r2SCAN run on Ba₃₈O₃₉ (I4/m) finished: volume = 21.5 Å³ per atom
r²SCANh run on AgGa₁₅As₁₅I (Cm), nonmagnetic calculation finished: volume = 23.3 Å³ per atom
r²SCAN+rVV10 run on wurtzite MgS finished: volume = 22.5 Å³ per atom; vs expt.: MgS (Fm-3m): volume 17.61 Å³/atom (diffraction)
HSEsol run on La₂BeGeO₆ (Fm3̄m) finished: volume = 10.3 Å³ per atom
r2SCAN run on CoIr₄ (I4/m) finished: volume = 13.7 Å³ per atom
r²SCAN+U+rVV10 run on LiCrF₆ (Pna2₁) finished: volume = 11.7 Å³ per atom
r2SCAN run on Ba₂LaC₁₀O₃ (Pmmn) finished: volume = 14.3 Å³ per atom
r2SCAN run on CsRh4Ge2As (P4/nmm) finished: volume = 21.1 Å³ per atom
r2SCAN run on Ba2Sr2Ta3NbO14 (Cm) finished: volume = 14.4 Å³ per atom
r2SCAN run on RhTaO4 (P-421m) finished: volume = 11.2 Å³ per atom
r2SCAN run on Th₃As (Pbcm), nonmagnetic calculation finished: volume = 30.4 Å³ per atom
r2SCAN run on K₃Gd(BO₃)₂ (Pnma) finished: volume = 14.7 Å³ per atom
r2SCAN run on B2 MgPd finished: volume = 15.7 Å³ per atom; vs expt.: volume 15.78 Å³/atom (diffraction)
r2SCAN run on Li2ScZrPd2 (P4mm) finished: volume = 17.7 Å³ per atom
r2SCAN run on Al₂Mo₃N₆ (P6₃/mcm) finished: volume = 9.7 Å³ per atom
r2SCAN run on Li₃CaLuSiN₄ (P2₁/m) finished: volume = 10.8 Å³ per atom
r2SCAN run on Li2Y14IrO14I7Br12 (P-1) finished: volume = 24.2 Å³ per atom
r²SCAN+rVV10 run on GdCu16Cd8Sn7Te23S8I (P1) finished: volume = 27.4 Å³ per atom
r2SCAN run on Cs₂Ge₂Si₂O₉ (P3̄) finished: volume = 19.0 Å³ per atom
r2SCAN run on Mg₉Ir₂Te₅₉O₁₃₀ (P1) finished: volume = 14.3 Å³ per atom
HSE06+D3 run on chalcopyrite AgGaS2 (I-42d) finished: volume = 20.9 Å³ per atom; vs expt.: volume 21.15 Å³/atom (diffraction)
r2SCAN run on Zr₄Pb₃C₂ (P3m1) finished: volume = 20.0 Å³ per atom
r2SCAN run on Lu4Al2O9 (P21/c) finished: volume = 12.9 Å³ per atom
r²SCAN+D4 run on LiB₂₄N₂₄ (P3̄1m) finished: volume = 8.7 Å³ per atom